CoC2PO4NH6 (P-1): calculated and measured properties

Volume: calculated: r²SCAN+U+rVV10 8.73 Å³/atom; r²SCAN+rVV10 8.65 Å³/atom | lab: 9.06 Å³/atom (293 K, diffraction)